Simulation summary

| Formula | Symmetry | System | Method | Remark | Result | experiment |
|---|---|---|---|---|---|---|
| NbTiSi$_4$ | Amm2, #38 | same cell size and shape as TiVSi$_4$ | PBE | - | electronic density of states near the Fermi level (within about 0.2 eV) 0.364 states/eV per atom | - |
| NiCo$_3$Ge$_2$ | Pm, #6 | under +3% shear between [100] and [010] | PBEsol | - | electronic density of states near the Fermi level (within about 0.4 eV) 0.944 states/eV per atom; near-E$_F$ spin polarization -24.20 %; maximum local spin moment 0.650 Bohr magnetons; energy relative to the unstrained structure 2.769 meV/atom; shear stress 2.607 GPa | - |
| PdTiSi$_2$ | Pmn2$_1$, #31 | +1% axial strain in the [100] direction | PBE | - | lattice parameter a 3.955 angstrom; lattice constant b 5.823 angstrom; lattice parameter c 5.076 angstrom; mass per unit volume 5.979 g cm⁻³; average nearest-neighbor distance 2.556 angstrom; min. Ti–1NN distance 2.610 angstrom | - |
| Co$_2$Te$_3$O$_8$ | C2/c, #15 | - | r2SCAN | - | net spin moment 0.00 μB per atom | - |
| Cr$_2$CsP$_2$ | I4/mmm, #139 | - | PBEsol | - | compression modulus 40 GPa | - |
| Mg3Zn3Al4N8 | C2 | -1.5% uniaxial strain along [010] | PBEsol | doubtful | harmonic mean of the directional hole effective masses 1.146 m_0 | - |
| InGaSe2 | P-6m2 | - | r2SCAN+D3(BJ) | - | calculated E$_g$^dir 0.850 eV | - |
| MnP-type NiSi | - | +2% axial strain in the [001] direction | PBE | - | longest Ni bond length in the first coordination shell 2.738 angstrom; mean transverse normal strain -0.668 % | - |
| MgGeN$_2$ | P3m1, #156 | - | SevenNet-l3i5 (machine-learned potential) | - | C44 53.61 GPa; Poisson's ratio (Voigt–Reuss–Hill average) 0.296; longitudinal wave velocity of the polycrystalline aggregate 7.268 km/s; shear sound speed (polycrystalline) 3.915 km/s; Debye temperature from elastic constants 563.6 K | - |
| AlIn$_3$P$_4$ | P3m1, #156 | - | HSE03 | - | calculated E$_g$^dir 1.557 eV | AlIn3P4 (alloy, P63mc): band gap = 2.05 eV (nanostructure, 300 K, cathodoluminescence) |
| AlInN$_2$ | Cm, #8 | (001) biaxial strain, ε = -0.8% | PBEsol | without LO-TO splitting | top zone-centre optical mode 759 cm⁻¹ | - |
| face-centered cubic Ru | - | - | PW91 | - | volume per atom 13.8 Å³/atom | Ru (P63/mmc): volume = 13.55 Å³/atom (diffraction) |